DFT results

According to r²SCAN, Sr2BiTaO6 in P21/c has a magnetic moment of 0.00 μB/atom.
According to rev-vdW-DF2, Nb3Mo4Pd in Im-3m has a formation energy of -0.01 eV/atom.
At the HSE level, LaInMo2O8 in P4/nnc shows a calculated least direct gap of 3.67 eV.
At the r2SCAN, averaged at 300 K level, LiMnSb in F-43m shows a mean hole mass of 1.27 mₑ.
According to DFT-LDA, Ru3Rh3Ge8 in C2 has a density of 9.30 g/cm³ and a states at Fermi level of 0.42 per eV per atom.
According to r2SCAN+rVV10, RuAs2P2 in P21/c has a volume of 17.0 Å³/atom.
At the r²SCAN level, Pd5HgIn4 in R-3m shows a formation energy of -0.50 eV/atom.
As measured, Ga2S3 (Cc) has a volume of 21.34 Å³/atom (294 K, diffraction). At the r2SCAN+rVV10 level, Ga2S3 in C2/m shows a volume of 19.2 Å³/atom.